DFT results

Y5Ge3 (Fmmm) by r2SCAN => lattice parameter along the a axis 11.00 angstrom, b-axis length 11.01 angstrom, c-axis lattice parameter 13.31 angstrom
Pd₂B (Pnnm, no. 58), P_B defect, site fraction 1/8 by r2SCAN => lattice parameter along the a axis 4.575 angstrom, b-axis length 5.367 angstrom, c-axis lattice parameter 3.204 angstrom, average bond length at the dopant site (6 nearest neighbors) 2.267 angstrom, relative variation of the volume per atom 3.322 %
cubic Zn₃N₂, Cd_Zn defect, site fraction 1/24 by r2SCAN => lattice parameter along the a axis 9.770 angstrom, average bond length at the dopant site (4 nearest neighbors) 2.279 angstrom, relative variation of the volume per atom 1.673 %
ZnBi₂F₈ (C2/m, no. 12), Cl_F defect (next to 1 Bi and 1 Zn), site fraction 1/32 by HSE06 (remark: doubtful: two programs disagree under PBEsol) => lattice parameter along the a axis 10.06 angstrom, c-axis lattice parameter 4.881 angstrom, relative variation of the volume per atom 1.801 %
anatase (TiO₂), Bi_Ti defect, site fraction 1/10 by HSE06 => lattice parameter along the a axis 3.800 angstrom, c-axis lattice parameter 9.834 angstrom, average bond length at the dopant site (6 nearest neighbors) 2.146 angstrom, relative variation of the volume per atom 4.753 %
CaNb₃O₈ (Cm, no. 8) by r2SCAN => lattice parameter along the a axis 13.21 angstrom, b-axis length 3.901 angstrom, c-axis lattice parameter 6.964 angstrom, crystallographic density Dx 4.291 g/cc, ⟨dNN⟩ 1.938 angstrom, lattice parameter β (conventional cell) 105.5 °
Au₇Sb₃ (C2/m, no. 12), Bi_Sb defect (10-fold site), with 16.7% bismuth by PBEsol => lattice parameter along the a axis 19.88 angstrom, b-axis length 3.654 angstrom, c-axis lattice parameter 5.753 angstrom, average bond length at the dopant site (10 nearest neighbors) 3.006 angstrom, relative variation of the volume per atom 0.864 %
rhombohedral BiAlO₃, P_Al defect, site fraction 1/8 by HSE06 => lattice parameter along the a axis 5.445 angstrom, c-axis lattice parameter 13.56 angstrom, average bond length at the dopant site (6 nearest neighbors) 2.085 angstrom, relative variation of the volume per atom 4.330 %
FeGa₄ (Im-3m, no. 229) by r2SCAN => lattice parameter along the a axis 5.539 angstrom
chalcopyrite ZnSiP2 (I-42d), Ru substituting for Zn, 1 in 8 by r2SCAN => lattice parameter along the a axis 5.389 angstrom, c-axis lattice parameter 10.37 angstrom, average bond length at the dopant site (4 nearest neighbors) 2.268 angstrom, relative variation of the volume per atom -0.478 %
In₅Ga₃Te₂Se₆ (P3m1, no. 156), Sb_Te defect (next to 3 In), site fraction 1/6 by r2SCAN+D3(BJ) => lattice parameter along the a axis 3.975 angstrom, c-axis lattice parameter 33.86 angstrom, average bond length at the dopant site (3 nearest neighbors) 2.803 angstrom, relative variation of the volume per atom -0.381 %
Mo₁₂PtSi₃ (Pmmm, no. 47) by r2SCAN => lattice parameter along the a axis 4.911 angstrom, b-axis length 4.916 angstrom, c-axis lattice parameter 9.832 angstrom
La9In3N2 (P-3m1), O substituting for N, 1 in 4 by r2SCAN => lattice parameter along the a axis 7.265 angstrom, c-axis lattice parameter 8.909 angstrom, average bond length at the dopant site (6 nearest neighbors) 2.556 angstrom, relative variation of the volume per atom -0.488 %
CoIn₂ (Fddd, no. 70) by PBEsol => lattice parameter along the a axis 5.154 angstrom, b-axis length 9.354 angstrom, c-axis lattice parameter 17.58 angstrom, crystallographic density Dx 9.046 g/cc, ⟨dNN⟩ 2.648 angstrom, min. internuclear distance 2.638 angstrom [measured: a = 5.3, b = 9.405, c = 17.858 Å (295 K, X-ray diffraction, on the paper's own axes), density 8.68 g/cm³ (CuMg2 type)]
Au₅Cu (P4/mmm, no. 123) by r2SCAN => lattice parameter along the a axis 2.881 angstrom, c-axis lattice parameter 11.95 angstrom, crystallographic density Dx 17.55 g/cc, ⟨dNN⟩ 2.780 angstrom, min. internuclear distance 2.678 angstrom
MnFe₂Ge₃ (Cmmm, no. 65) by r2SCAN => lattice parameter along the a axis 4.986 angstrom, b-axis length 8.686 angstrom, c-axis lattice parameter 4.106 angstrom
RbNa₂Au₃Bi₂ (R-3m, no. 166) by r2SCAN => lattice parameter along the a axis 5.910 angstrom, c-axis lattice parameter 22.44 angstrom
PtAu₅Ag₄ (P4/mmm, no. 123), Ni_Ag defect (site 1 of 2), site fraction 1/16 by r2SCAN => lattice parameter along the a axis 2.870 angstrom, c-axis lattice parameter 20.59 angstrom, average bond length at the dopant site (12 nearest neighbors) 2.837 angstrom, relative variation of the volume per atom -0.986 %
CaY2O4 (Cmcm), Bi substituting for Y, 1 in 8 by HSE06 => lattice parameter along the a axis 3.311 angstrom, b-axis length 11.02 angstrom, c-axis lattice parameter 10.94 angstrom, average bond length at the dopant site (6 nearest neighbors) 2.382 angstrom, relative variation of the volume per atom 1.403 %
Cd2HgZnTe4 (Amm2, orthorhombic), Zn-site B, 1 in 4 by r2SCAN => lattice parameter along the a axis 4.578 angstrom, b-axis length 9.059 angstrom, c-axis lattice parameter 12.75 angstrom, average bond length at the dopant site (4 nearest neighbors) 2.397 angstrom, relative variation of the volume per atom -1.536 %
Hg₃ZnTe₄ (I-42m, no. 121) by r2SCAN => lattice parameter along the a axis 6.503 angstrom, c-axis lattice parameter 12.75 angstrom
Ge₅Si₂C (Cmm2, no. 35), As_C defect, site fraction 1/4 by r2SCAN => lattice parameter along the a axis 7.599 angstrom, b-axis length 7.657 angstrom, c-axis lattice parameter 5.400 angstrom, average bond length at the dopant site (4 nearest neighbors) 2.526 angstrom, relative variation of the volume per atom 4.229 %
cubic SrTiO₃, Lu_Sr defect, site fraction 1/8 by r2SCAN => lattice parameter along the a axis 3.898 angstrom, average bond length at the dopant site (12 nearest neighbors) 2.669 angstrom, relative variation of the volume per atom -0.720 %
Hf₂ZrRhAu₂Al₃ (Amm2, no. 38) by r2SCAN => lattice parameter along the a axis 4.104 angstrom, b-axis length 11.67 angstrom, c-axis lattice parameter 6.695 angstrom, crystallographic density Dx 10.63 g/cc, ⟨dNN⟩ 2.651 angstrom, min. internuclear distance 2.590 angstrom